DFT results

Calculations on Nb2VAu9 (P-3m1) with rVV10 (remark: doubtful: a missing or small moment may come from starting with too little spin, or none) yield a net magnetization of 0.3 μ_B/atom. Calculations on Mn3Ge (P63/mmc) with PBEsol+SOC yield a net magnetization of 1.1 μ_B/atom. Experimentally, Mn3Ge (D0_22, I4/mmm) has a saturation moment per atom of 0.23 μB (298 K, composition Mn3.4Ge). Calculations on SnCoMn2 (F-43m) (-2% biaxial strain in the (111) plane) with DFT-PBEsol (remark: doubtful: a reported test of magnetic order or of stability may not show what is said of it) yield a net magnetization of 0.8 μ_B/atom. In experiments on unstrained SnCoMn2 (F-43m), the saturation moment per atom is 0.745 μB (polycrystal, 5 K, SQUID). Calculations on MnRh2In (R-3m) with DFT-r2SCAN yield a net magnetization of 0.0 μ_B/atom. With rVV10, we obtain for L12 Pd3Cr (remark: not the ground state) a net magnetization of 0.7 μ_B/atom. Calculations on GdOF (R-3m) with r2SCANh yield a net magnetization of 2.3 μ_B/atom. With r2SCAN+SOC, we obtain for Ga2NiCo (P4/mmm) a net magnetization of 0.3 μ_B/atom. With DFT (LDA), we obtain for Ni10PtFe (C2/m) (-2.4% uniaxial strain along [010]) a net magnetization of 0.8 μ_B/atom. With DFT (LDA), we obtain for L10 PdMn (P4/mmm) a net magnetization of 0.0 μ_B/atom. Calculations on CaOsO4 (I41/a) with r2SCANh yield a net magnetization of 0.0 μ_B/atom. Calculations on MoCu2Br6 (R-3) (+2.4% biaxial strain in the (0001) plane, other dimensions held) with DFT (LDA) yield a net magnetization of 0.2 μ_B/atom. Calculations on AlNi2Pd (P4/mmm) with r2SCAN+SOC yield a net magnetization of 0.2 μ_B/atom.